Calculated properties

Formula, Symmetry, System, Functional, Atomic volume [Å³ per atom], measured
Be₄VC₃, P6₃/mmc, -, r2SCAN meta-GGA, 7.3, -
Os2MoAl, Fm-3m, -, r2SCAN meta-GGA, 14.3, -
simple cubic Sb, -, NM calculation, r²SCAN+rVV10, 29.0, Sb (Pm-3m): volume = 31.55 Å³/atom (diffraction)
CaBr₂, Pnma, -, r²SCAN+rVV10, 27.3, CaBr2 (Pnnm): volume = 32.74 Å³/atom (diffraction)
RbSbCl2F4, C2/m, -, r2SCAN meta-GGA, 21.8, -
CaNH, Pmmn, -, r2SCAN meta-GGA, 11.6, -
BeIrSi, F4̄3m, -, DFT (PBEsol), 13.8, -
NH₄GaBr₄, Pnma, -, r2SCAN meta-GGA, 22.8, -
C3N4, Cmcm, -, r²SCAN+rVV10, 9.6, -
PbS, Immm, -, r2SCAN meta-GGA, 28.5, PbS (Fm-3m): volume = 26.15 Å³/atom (diffraction)
SnBiCsSe₃, P3m1, -, r²SCAN+rVV10, 31.5, -
Bi₂MgBa, I4/mmm, -, r²SCAN+rVV10, 34.0, -
monoclinic NaN₃, -, -, HSE06 hybrid DFT, 14.8, -
ordered Ga₀.₅Al₀.₅As, P3m1, -, r²SCAN+rVV10, 22.6, -
TlCd₃K₂, P4₃32, -, r2SCAN meta-GGA, 30.2, -
AlLaSi₂, P3̄m1, -, DFT (PBEsol), 21.1, volume = 21.80 Å³/atom (diffraction)
Nb₂Si, I4/mcm, -, DFT (PBE), 16.4, -
BaCdOTe, Cmc21, -, r2SCAN meta-GGA, 29.1, -
AlLiSi, P4/nmm, -, r2SCAN meta-GGA, 17.8, AlLiSi (F-43m): volume = 17.38 Å³/atom (diffraction)
Te₂SO₇, Pmn2₁, -, r²SCAN+D4, 14.4, volume = 14.33 Å³/atom (diffraction)
Na2(BF4)F, P21/c, no spin, r²SCAN+rVV10, 11.6, -
InLiHPO₃, C2, -, r²SCAN+rVV10, 13.9, -
AuCaSb, P6₃mc, -, r2SCAN meta-GGA, 25.1, AuCaSb (P63/mmc): volume = 23.85 Å³/atom (diffraction)
TiMgK₂S₄, P2, -, r2SCAN meta-GGA, 21.9, -
LuNa₃I₆, C2, -, r²SCAN+rVV10, 36.8, -
Ti₂RbSbO₆, Amm2, -, DFT-LDA, 12.1, -
BeZrB₄, Cmmm, -, r2SCAN meta-GGA, 8.7, -
NbIrAg₂S₄, R3m, -, r²SCAN+rVV10, 19.2, -
RhAlO₃, R3̄, -, r2SCAN meta-GGA, 9.6, -
beta-As2Te3, R-3m, -, r²SCAN+rVV10, 28.3, As2Te3 (C2/m): volume = 28.45 Å³/atom (diffraction)
Pt2ZrSe6, P-3m1, -, r²SCAN+rVV10, 23.8, -
Cd₂NiLa, Cmcm, -, r2SCAN meta-GGA, 21.6, -